When a neutral O-site vacancy in SiO<sub>2</sub> (I4/mcm, No. 140) (24-atom cell, Si-rich growth conditions) is calculated with DFT-LDA (remark: doubtful: it includes the strain energy of another functional's geometry), the E<sub>form</sub> is 1.88 eV.
We ran GGA-PBE on Te on the Sb site in Al<sub>4</sub>PAs<sub>2</sub>Sb (Pm, No. 6) (1 of 4 replaced) and found that its theoretical width of the largest electronic gap close to E<sub>F</sub> is 1.107 eV and its theoretical E<sub>LUMO</sub> − E<sub>HOMO</sub> is 0.000 eV.
We ran r2SCAN meta-GGA on Hf4Zr2CN5 (Cm) and found that its average distance from N to its 6 nearest neighbors is 2.285 Å and its average distance from C to its 6 nearest neighbors is 2.260 Å.
When the (100) face of TiO<sub>2</sub>(B) (C2/m, No. 12) (11.6 Å thick film) is calculated with GGA-PBEsol (remark: doubtful: the cell's symmetry or starting geometry may have kept it from a lower structure), the ionization potential is 6.10 eV. When TiO2 (phase not stated) is measured, the ionisation energy is 7.3 eV.
We ran GGA-PBE on Mn<sub>2</sub>NiZn (110) (P4/mmm, No. 123) (4.1 Å thick film) and found that its E<sub>surf</sub> is 1.49 J m⁻².
When Ge11Si (P3m1) is calculated with GGA-PBEsol, the shear modulus (VRH average) is 49.59 GPa, the E<sub>Hill</sub> is 120.4 GPa, the elastic modulus C<sub>11</sub> is 142.6 GPa, the elastic modulus C<sub>12</sub> is 36.66 GPa and the elastic modulus C<sub>13</sub> is 30.24 GPa.
When Mg on the Na site in Na<sub>2</sub>Ti<sub>2</sub>Sb<sub>2</sub>O (I4/mmm, No. 139) (1 of 10 replaced) is calculated with GGA-PBEsol, the energy of substitution is 0.35 eV.
We ran GGA-PBEsol on InGaAsN (Pmc2<sub>1</sub>, No. 26) and found that its E<sub>f</sub> is -0.16 eV per atom.
We ran DFT-LDA on Ga<sub>4</sub>Se<sub>3</sub>S (P3m1, No. 156) and found that its theoretical width of the largest electronic gap close to E<sub>F</sub> is 0.733 eV and its theoretical E<sub>LUMO</sub> − E<sub>HOMO</sub> is 0.733 eV.
When cubic TaC is calculated with PET-OMAD-S (machine-learned potential), the shear modulus (VRH average) is 156.3 GPa, the E<sub>Hill</sub> is 400.9 GPa, the elastic modulus C<sub>11</sub> is 663.2 GPa, the elastic modulus C<sub>12</sub> is 129.3 GPa and the elastic modulus C<sub>44</sub> is 107.5 GPa. In the lab, TaC (Fm-3m) shows a shear modulus of 216 GPa (room-temperature experiment of Brown et al. 1966), a Young's modulus of 537 GPa (face-centered cubic), a C11 of 550 GPa (B1, single crystal, neutron data), a C12 of 150 GPa (B1, single crystal, neutron data) and a C44 of 153 GPa (B1, single crystal, ultrasonics).
When an atomically thin sheet of MoPBr (P6<sub>3</sub>mc, No. 186) (1 ML) is calculated with PET-MAD-S 1.6+D3(BJ) (machine-learned potential), the energy of cleavage is 0.56 J m⁻².
When the (11-20) surface of RhCo (R-3m) (7.8 Å film) is calculated with GGA-PBE, the work function is 4.04 eV.
We ran r²SCAN+SOC on a neutral Sn antisite on the Ti site in Pb<sub>2</sub>SnTiO<sub>6</sub> (P4mm, No. 99) (40-site supercell, all Δμ = 0 relative to the elemental phases) (remark: doubtful: it includes the strain energy of another functional's geometry) and found that its E<sub>form</sub> is 5.15 eV.
When Pt<sub>2</sub>Si (100) (I4/mmm, No. 139) (9.9 Å thick film) is calculated with PET-OMat-S (machine-learned potential), the E<sub>surf</sub> is 1.45 J m⁻².
We ran HSE06 hybrid DFT on Sn2Pb3Ge3Te2Se6 (Cm) and found that its theoretical E<sub>gap</sub> is 1.23 eV.
When Zn4Sn4SbP7 (P1) is calculated with PBE0 (remark: doubtful: it includes the strain energy of another functional's geometry), the E<sub>mix</sub> (ref. ZnSnSb<sub>2</sub> and ZnSnP<sub>2</sub>, both I-42d) is 23.32 meV per atom.
We ran HSE06@PBE on ZrSiC<sub>2</sub> (P3m1, No. 156) and found that its theoretical E<sub>gap</sub> is 1.91 eV.
When the (11-20) surface of wurtzite GaP (P63mc) (7.7 Å film) is calculated with PBE+D3(BJ) (remark: doubtful: it includes the strain energy of another functional's geometry), the E<sub>surf</sub> is 0.92 J m⁻². Measurements on GaP (zinc-blende, F-43m) find a surface energy of 1.9 J/m² ((110) face).
We ran GGA-PBEsol on Ag on the Zn site in NaZnSb (P4/nmm, No. 129) (1 of 8 replaced) and found that its energy of substitution is 0.01 eV.
We ran GGA-PBE on P substituting for N (site 2 of 4) in InGa5N6 (R3) (1 in 12) and found that its unit-cell edge length a is 5.777 Å, its c-axis lattice parameter is 16.25 Å, its average nearest-neighbor distance at the 4-coordinate dopant site is 2.306 Å and its relative change in volume per atom is 5.066 %.
We ran GGA-PBE on CdHgZn<sub>2</sub>S<sub>4</sub> (010) (Cm, No. 8) (7.9 Å thick film) (remark: doubtful: it includes the strain energy of another functional's geometry) and found that its E<sub>surf</sub> is 0.30 J m⁻².
When Ba<sub>3</sub>Sr (P6<sub>3</sub>/mmc, No. 194) is calculated with GGA-PBE, the density of states within about 0.4 eV of the Fermi energy is 1.290 states/eV per atom.
When neutral N in an interstitial position in Ta<sub>2</sub>W<sub>2</sub>GeSi<sub>7</sub> (Cm, No. 8) (simulation box of 36 atoms) is calculated with r2SCAN meta-GGA, the maximum displacement of a host atom from its unrelaxed position is 0.163 Å.
We ran WC on an atomically thin sheet of TaVSn<sub>2</sub>S<sub>8</sub> (remark: doubtful: it includes the strain energy of another functional's geometry) and found that its alloy formation energy referenced to the corresponding VSnS<sub>4</sub> and TaSnS<sub>4</sub> sheets is -11.79 meV per atom.